Simulation summary

When antiferrodistortive strontium titanate is calculated with HSE06, the calculated largest gap near EF is 3.349 eV and the calculated electronic gap between occupied and empty levels is 3.349 eV. Experiment gives it a band gap of 3.22 eV (perovskite, single crystal, 8 K, photoluminescence).